| Crystal | Space group | Case | Method | Remark | Result | experimental value |
|---|---|---|---|---|---|---|
| hafnium oxide(100) | P42/nmc | 5.3 Å film | HSE06@PBE | - | calculated E_g^dir 4.215 eV | bulk HfO2 (phase not stated): smallest direct gap = 5.9 eV |
| In2NP(11-20) | P3m1 | 3.9 Å film | GGA-PBE | - | electron affinity 3.82 eV | - |
| ordered MoTa0.5Nb0.5O4 | Cmm2 | - | CHGNet 0.3.0 (machine-learned potential) | doubtful: it relaxed to a cell whose proportions differ from the given one's by over 8% | transverse elastic wave velocity in the polycrystal 2.630 km s⁻¹; Debye temperature Θ_D from the average sound velocity 380.8 K | - |
| titanium nitride | - | - | DFT-LDA | - | E_f -2.27 eV atom⁻¹ | formation enthalpy = -338.1 kJ/mol (298 K) |
| ordered Mg0.5Cd0.5Cl2 | C2/m | - | PBE+D3(BJ) | - | bulk elastic modulus 21 GPa | - |
| ordered WTe0.25S1.75 | - | ultrathin sheet | GGA-PBE | doubtful | VBM depth below vacuum 5.57 eV | - |
| Mo3Se2S4 | - | ultrathin sheet | PW91 | doubtful: it includes the strain energy of another functional's geometry | E_mix (reference: MoSe2 and MoS2 sheets of the same type) -2.437 meV per atom | - |
| ordered Sn0.5Ge0.25Si0.25 | P3m1 | - | PET-OMat-S (machine-learned potential) | - | E_f 0.13 eV atom⁻¹ | - |